DFT results

1. Ca₇Pd₂Au₂ [No. 44]: anisotropic Eliashberg theory in r2SCAN superconducting temperature by anisotropic Eliashberg theory in r2SCAN 0.0 K
2. Zr5Al [Cmmm]: anisotropic Eliashberg theory in r2SCAN superconducting temperature by anisotropic Eliashberg theory in r2SCAN 10.5 K
3. Ho2ZnSb4 [P-4m2]: anisotropic Eliashberg theory in r2SCAN superconducting temperature by anisotropic Eliashberg theory in r2SCAN 0.4 K
4. Sc₄ZrN₅ [No. 71]: anisotropic Eliashberg theory in r2SCAN superconducting temperature by anisotropic Eliashberg theory in r2SCAN 0.4 K
5. LuPt₂B [No. 180]: anisotropic Eliashberg theory in r2SCAN superconducting temperature by anisotropic Eliashberg theory in r2SCAN 0.0 K
6. Sc₂Ru₁₂P₇ [No. 174]: anisotropic Eliashberg theory in r2SCAN superconducting temperature by anisotropic Eliashberg theory in r2SCAN 0.9 K
7. Sc₈C₂N₃ [No. 12]: anisotropic Eliashberg theory in r2SCAN superconducting temperature by anisotropic Eliashberg theory in r2SCAN 0.0 K
8. Zr₄BN₂ [No. 63]: anisotropic Eliashberg theory in r2SCAN superconducting temperature by anisotropic Eliashberg theory in r2SCAN 0.2 K
9. IrGe [No. 62]: anisotropic Eliashberg theory in r2SCAN superconducting temperature by anisotropic Eliashberg theory in r2SCAN 4.5 K [measured: superconducting temperature 4.7 K]
10. Nb₂AlC MAX phase [No. 194]: anisotropic Eliashberg theory in r2SCAN superconducting temperature by anisotropic Eliashberg theory in r2SCAN 0.2 K [measured: superconducting temperature 0.44 K (roughly)]
11. Cu₃Zn₂Al [No. 65]: anisotropic Eliashberg theory in r2SCAN superconducting temperature by anisotropic Eliashberg theory in r2SCAN 0.0 K
12. HoPtGe [Pnma]: anisotropic Eliashberg theory in r2SCAN superconducting temperature by anisotropic Eliashberg theory in r2SCAN 1.1 K
13. HfZr₇ [No. 187]: anisotropic Eliashberg theory in r2SCAN superconducting temperature by anisotropic Eliashberg theory in r2SCAN 1.0 K
14. Er2Sc3S6 [C2/m]: anisotropic Eliashberg theory in r2SCAN superconducting temperature by anisotropic Eliashberg theory in r2SCAN 0.4 K
15. TiVC₂ [No. 166]: anisotropic Eliashberg theory in r2SCAN superconducting temperature by anisotropic Eliashberg theory in r2SCAN 6.0 K
16. Ta₄N₅ [No. 87]: anisotropic Eliashberg theory in r2SCAN superconducting temperature by anisotropic Eliashberg theory in r2SCAN 12.3 K